First-principles data

Calculations on the (10-10) facet of trigonal Hf2TiC3 (P-3m1) (8.3 Å thick) with DFT-PBEsol yield a density of states within about 0.2 eV of the Fermi energy of 0.552 states/eV per atom. With r²SCAN+rVV10, we obtain for the (0 0 1) facet of monoclinic PbGeO3 (C2/m) (20.1 Å thick) (remark: doubtful: it includes the strain energy of another functional's geometry) an E_surf of 0.54 J/m². With DFT-PBE, we obtain for the (0 0 1) facet of orthorhombic perovskite BaZrS3 (7.0 Å thick) an average nearest-neighbor distance of 2.572 Å, a film thickness (nucleus to nucleus) of 6.283 Å and a minimum nearest-neighbour distance of 2.349 Å. Calculations on Hg-site Cd in cubic BaHg (Pm-3m) (substitution level 1/16) with DFT-PBE yield a density of states within about 0.4 eV of the Fermi energy of 0.798 states/eV per atom. With DFT-PBEsol, we obtain for Hf substituting for Na in NaAlGe (P4/nmm) (12.5% Hf) a density of states within about 0.4 eV of the Fermi energy of 0.323 states/eV per atom. Calculations on the (1 0 0) facet of epsilon-Ag3Sn (Pmmn) (9.8 Å thick) with DFT-PBE yield an E_surf of 0.56 J/m². With DFT-PBE, we obtain for the (1 1 0) facet of orthorhombic Pt3NiS4 (Pmmm) (12.0 Å thick) an average nearest-neighbor distance of 2.247 Å, a film thickness (nucleus to nucleus) of 10.46 Å and a minimum nearest-neighbour distance of 2.107 Å. With BLYP, we obtain for the (11-20) facet of O3-type NaCrS2 (5.3 Å thick) (remark: doubtful: it includes the strain energy of another functional's geometry) an E_surf of 0.66 J/m². With WC+SOC, we obtain for NbMo2TiN4 (P2/m) a density of states within about 0.4 eV of the Fermi energy of 0.335 states/eV per atom. With DFT-PBEsol, we obtain for the (0 1 0) facet of monoclinic Ge4S2SeTe (Cm) (4.0 Å thick) an average nearest-neighbor distance of 2.499 Å, a film thickness (nucleus to nucleus) of 2.534 Å and a minimum nearest-neighbour distance of 2.414 Å. With DFT-PBE, we obtain for V substituting for Ti in FeB-type TiSi (Pnma) (6.25% V) a density of states within about 0.4 eV of the Fermi energy of 0.443 states/eV per atom. With DFT (r2SCAN), we obtain for a neutral S vacancy (site 1 of 3) in trigonal TiMoS3Te (P3m1) (24-atom supercell, elemental reference states) (remark: doubtful: it includes the strain energy of another functional's geometry) an energy of formation of 1.32 eV. With DFT (LDA), we obtain for Ge-site Sb (site 2 of 2) in monoclinic Ge3Si3N8 (C2) (substitution level 1/6) an a-axis length of 9.387 Å, a cell parameter along the b axis of 6.713 Å, a lattice constant c of 6.535 Å, an average bond length at the dopant site (4 nearest neighbors) of 2.053 Å and a ΔV/V (per-atom volumes) of 3.439 %. With optB88-vdW, we obtain for Sc-site Ga in rhombohedral YScIn2N4 (R-3m) (substitution level 1/4) (remark: doubtful: it includes the strain energy of another functional's geometry) a ΔE_sub of 4.57 eV. Experimentally, Li3Sb (phase not stated) has a density of 3.2 g/cm³ (290 K). Calculations on orthorhombic Li3Sb (Immm) with DFT-PBEsol yield an a-axis length of 4.592 Å, a cell parameter along the b axis of 4.593 Å, a lattice constant c of 6.485 Å, a density of 3.462 g/cm^3, an average nearest-neighbor distance of 2.811 Å and an average nearest-neighbor distance around Sb (CN = 8) of 2.811 Å. Calculations on a neutral H interstitial in rock-salt TiN (Fm-3m) (32-atom cell, N-rich) with DFT (r2SCAN) (remark: doubtful: it includes the strain energy of another functional's geometry) yield an energy of formation of 2.52 eV. With DFT-PBEsol, we obtain for orthorhombic KNaTaNbO6 (Pmmm) an average electronic part of the relative permittivity of 5.855 and a direction-averaged n(0) of 2.420. Calculations on trigonal TaW2Mo2C5 (P3m1) with DFT-PBEsol yield a formation enthalpy of -0.24 eV atom⁻¹. With DFT (LDA), we obtain for rhombohedral PbPTe3 (R-3) a hole conductivity effective mass (directional harmonic mean) of 0.372 mₑ. With PBEsol+D3(BJ), we obtain for the (1 1 1) facet of cubic Mg2Sn (7.8 Å thick) a CBM depth below vacuum of 3.11 eV. Calculations on monoclinic Si2GeN4 (P21/m) with DFT-PBEsol yield a calculated E_gap of 3.65 eV. Calculations on rhombohedral InGaAl2Sb4 (R3m) with PET-MAD-S 1.6 (machine-learned potential) yield a Voigt–Reuss–Hill shear modulus of 24.51 GPa, a Young's modulus (Voigt–Reuss–Hill average) of 62.79 GPa, an elastic constant C11 of 84.80 GPa, an elastic constant C12 of 31.32 GPa, an elastic constant C13 of 26.05 GPa and an elastic constant C33 of 93.75 GPa. Calculations on a film with its surfaces parallel to the (110) planes of EuO (ca. 9 Å thick, outermost europium exchanged for gadolinium) with hybrid DFT (HSE06) yield a max. atomic spin moment ms of 7.069 μB. Calculations on wurtzite AlP (P63mc) with SevenNet-l3i5 (machine-learned potential) yield a cell volume per atom of 20.9 A^3/atom. With optB88-vdW, we obtain for a film with its surfaces parallel to the (111) planes of La3In (ca. 9 Å thick, outermost indium exchanged for aluminum) a density of states within about 0.2 eV of the Fermi energy of 1.413 states/eV per atom. Calculations on a neutral H interstitial in diamond cubic Si (32-atom supercell, elemental reference states) with PBE+D2 (remark: doubtful: it includes the strain energy of another functional's geometry) yield an energy of formation of 1.39 eV. Calculations on the (1 0 0) facet of orthorhombic IrPtGeSi (Pmn21) (7.2 Å thick) with DFT-PBEsol yield a density of states within about 0.2 eV of the Fermi energy of 0.530 states/eV per atom. Calculations on P-site S in hexagonal CaCuP (P63/mmc) (substitution level 1/8) with DFT (LDA) (remark: doubtful) yield a density of states within about 0.4 eV of the Fermi energy of 0.241 states/eV per atom. In experiments on SnSSe (alloy, P-3m1), the band gap is 1.59 eV (nanostructure, diffuse reflectance). With GLLB-SC, we obtain for trigonal SnSSe (P3m1) a calculated E_gap of 1.28 eV. Calculations on the (1 0 0) facet of orthorhombic TiGeO4 (Cmmm) (12.8 Å thick) with RPBE yield a CBM depth below vacuum of 5.79 eV. When PbZr0.5Ti0.5O3 (alloy, P4mm) is measured, the refractive index is 2.54 (film, ellipsometry at 633 nm). When PbZr0.5Ti0.5O3 (perovskite, P4mm) is measured, the electronic permittivity is 5.64 (film, spectroscopic ellipsometry). Calculations on rhombohedral Pb2ZrTiO6 (R3m) with DFT-PBEsol yield an average electronic part of the relative permittivity of 6.916, a direction-averaged n(0) of 2.630 and a double refraction (ne − no) of -0.094. Calculations on monoclinic Bi2Sb2Se3S3 (Cm) with SevenNet-l3i5+D3(BJ) (machine-learned potential) yield a cell volume per atom of 25.9 A^3/atom.